Simulation summary

[a learned potential, harmonic, on a structure that the potential relaxed and DFT didn't] PbTaS2 (P-6m2): frequency of the softest zone-centre optic mode with a machine-learning interatomic potential (negative when imaginary) = -23 cm-1, highest Γ-point phonon frequency without LO-TO splitting (machine-learning potential) = 376 cm-1, lowest phonon frequency at cell-doubling wavevectors from a machine-learning potential (negative if imaginary) = -16 cm-1, largest imaginary phonon frequency from a machine-learning potential (given as negative, 0 if none) = -23 cm-1, maximum phonon frequency (machine-learning potential) = 376 cm-1
[a learned potential, harmonic, on a structure that the potential relaxed and DFT didn't] Sr3PtZn3 (Imm2): frequency of the softest zone-centre optic mode with a machine-learning interatomic potential (negative when imaginary) = 47 cm-1, highest Γ-point phonon frequency without LO-TO splitting (machine-learning potential) = 187 cm-1, lowest phonon frequency at cell-doubling wavevectors from a machine-learning potential (negative if imaginary) = 24 cm-1, largest imaginary phonon frequency from a machine-learning potential (given as negative, 0 if none) = 0 cm-1, maximum phonon frequency (machine-learning potential) = 190 cm-1, mean phonon frequency ⟨ω⟩ (MLIP) = 102 cm-1
[a learned potential, harmonic, on a structure that the potential relaxed and DFT didn't] Hf2Si (I4/mcm): frequency of the softest zone-centre optic mode with a machine-learning interatomic potential (negative when imaginary) = 109 cm-1, highest Γ-point phonon frequency without LO-TO splitting (machine-learning potential) = 343 cm-1, lowest phonon frequency at cell-doubling wavevectors from a machine-learning potential (negative if imaginary) = 81 cm-1, largest imaginary phonon frequency from a machine-learning potential (given as negative, 0 if none) = 0 cm-1, maximum phonon frequency (machine-learning potential) = 344 cm-1, mean phonon frequency ⟨ω⟩ (MLIP) = 188 cm-1
[a learned potential, harmonic, on a structure that the potential relaxed and DFT didn't] HfGeS3 (Pnma): frequency of the softest zone-centre optic mode with a machine-learning interatomic potential (negative when imaginary) = 27 cm-1, highest Γ-point phonon frequency without LO-TO splitting (machine-learning potential) = 349 cm-1, lowest phonon frequency at cell-doubling wavevectors from a machine-learning potential (negative if imaginary) = 19 cm-1, largest imaginary phonon frequency from a machine-learning potential (given as negative, 0 if none) = 0 cm-1, maximum phonon frequency (machine-learning potential) = 349 cm-1, mean phonon frequency ⟨ω⟩ (MLIP) = 203 cm-1
[a learned potential, harmonic, on a structure that the potential relaxed and DFT didn't] HgSe (F-43m): frequency of the softest zone-centre optic mode with a machine-learning interatomic potential (negative when imaginary) = 133 cm-1, highest Γ-point phonon frequency without LO-TO splitting (machine-learning potential) = 133 cm-1, lowest phonon frequency at cell-doubling wavevectors from a machine-learning potential (negative if imaginary) = 4 cm-1, largest imaginary phonon frequency from a machine-learning potential (given as negative, 0 if none) = 0 cm-1, maximum phonon frequency (machine-learning potential) = 192 cm-1, mean phonon frequency ⟨ω⟩ (MLIP) = 108 cm-1; vs experiment: highest zone-centre phonon 132 cm⁻¹ (far-infrared reflectivity)
[a learned potential, harmonic, on a structure that the potential relaxed and DFT didn't] AlSi3C3N (Pm): frequency of the softest zone-centre optic mode with a machine-learning interatomic potential (negative when imaginary) = 256 cm-1, highest Γ-point phonon frequency without LO-TO splitting (machine-learning potential) = 868 cm-1, lowest phonon frequency at cell-doubling wavevectors from a machine-learning potential (negative if imaginary) = 175 cm-1, largest imaginary phonon frequency from a machine-learning potential (given as negative, 0 if none) = 0 cm-1, maximum phonon frequency (machine-learning potential) = 1018 cm-1, mean phonon frequency ⟨ω⟩ (MLIP) = 587 cm-1
[a learned potential, harmonic, on a structure that the potential relaxed and DFT didn't] wolframite-type MnMoO4: frequency of the softest zone-centre optic mode with a machine-learning interatomic potential (negative when imaginary) = 100 cm-1, highest Γ-point phonon frequency without LO-TO splitting (machine-learning potential) = 853 cm-1, lowest phonon frequency at cell-doubling wavevectors from a machine-learning potential (negative if imaginary) = 33 cm-1, largest imaginary phonon frequency from a machine-learning potential (given as negative, 0 if none) = 0 cm-1, maximum phonon frequency (machine-learning potential) = 886 cm-1, mean phonon frequency ⟨ω⟩ (MLIP) = 377 cm-1; vs experiment: MnMoO4 (C2/m): highest zone-centre phonon 944 cm⁻¹ (powder, Raman spectroscopy)
[a learned potential, harmonic, on a structure that the potential relaxed and DFT didn't] LiBC4N4 (P-43m): frequency of the softest zone-centre optic mode with a machine-learning interatomic potential (negative when imaginary) = 63 cm-1, highest Γ-point phonon frequency without LO-TO splitting (machine-learning potential) = 2312 cm-1, lowest phonon frequency at cell-doubling wavevectors from a machine-learning potential (negative if imaginary) = 29 cm-1, largest imaginary phonon frequency from a machine-learning potential (given as negative, 0 if none) = 0 cm-1, maximum phonon frequency (machine-learning potential) = 2313 cm-1, mean phonon frequency ⟨ω⟩ (MLIP) = 633 cm-1